Calculated properties

vdW-DF-cx predicts that chalcopyrite CdSiAs2 in I-42d has a V/N of 23.8 Å³ per atom.
optB88-vdW gives C1b MnNiSb a V/N of 17.2 Å³ per atom. When MnNiSb (F-43m) is measured, the volume is 17.35 Å³/atom (diffraction).
B3LYP predicts that orthorhombic Ba<sub>3</sub>Gd<sub>2</sub>P<sub>4</sub>S<sub>16</sub> in Pbcn has a V/N of 27.5 Å³ per atom. Measurements on Ba3Gd2P4S16 (Pbcn) find a volume of 24.87 Å³/atom (293 K, diffraction).
vdW-DF3-opt2 gives hexagonal CuGeLa<sub>3</sub>Se<sub>7</sub> in P6<sub>3</sub> a V/N of 25.3 Å³ per atom. Experimentally, it has a volume of 25.46 Å³/atom (diffraction).